Computed values

When La6IrO12 (R-3, #148) (+1.6% [0001] uniaxial strain) is calculated with r2SCAN+D3(BJ)-ATM, the computed E_gap is 1.11 eV.
When W2TiMoSi4 (Pm, #6) is calculated with DFT-LDA, the computed E_gap is 0.00 eV.
We ran HSEsol on BaAl2H2 (P-3m1, #164) and found that its computed E_gap is 0.00 eV.
We ran HSE12+SOC on ordered Zn0.5Hg0.5SnO3 (R3, #146) and found that its computed E_gap is 2.60 eV.
When Cd5ZnTe3SSe2 (Cm) is calculated with mBEEF, the computed E_gap is 1.04 eV.
When Sn2Si3Ge5 (R3m) (+2.25% shear strain between [0001] and [1-100]) is calculated with DFT (r2SCAN) (remark: doubtful: the gap is so narrow that the bands may be crossed or inverted), the computed E_gap is 0.02 eV.
We ran DD-PBE0 on ordered Zn0.5Hg0.5O (C2/c, #15) (under biaxial strain of -4.5% in the (001) plane) and found that its computed E_gap is 2.19 eV.
When PtPdSe4 (C2/m, #12) is calculated with HISS, the computed E_gap is 0.00 eV.
When lithium peroxide (P42/mnm, #136) is calculated with hybrid DFT (HSE06), the computed E_gap is 5.53 eV. In the lab, LiO (P63/mmc) shows an optical gap of 3.0 eV (powder, 295 K, UV/Vis diffuse reflectance).
We ran B3LYP on NiAs-type barium monoxide (+2.4% strain along the [1-100] axis, no transverse cell relaxation) and found that its computed E_gap is 4.16 eV. Experimentally, unstrained BaO (rocksalt, Fm-3m) has a band gap of 4.0 eV.
We ran hybrid DFT (HSE06) on SrGeF (R-3m, #166) and found that its computed E_gap is 1.12 eV.
We ran vdW-DF3-opt1 on zinc-blende InP (F-43m) and found that its computed E_gap is 0.40 eV. Experiment gives it a band gap of 1.35 eV (cubic (-43m)).
When Cu2GaAlOSe3 (P1, #1) is calculated with hybrid DFT (HSE06), the computed E_gap is 1.31 eV.
We ran hybrid DFT (HSE06) on BeCdSeTe (Pmm2) and found that its computed E_gap is 1.83 eV.
When SrCaAlTaO6 (F-43m, #216) is calculated with HISS+SOC, the computed E_gap is 5.94 eV.
When Ru5Al2 (R-3m, #166) is calculated with hybrid DFT (HSE06), the computed E_gap is 0.00 eV.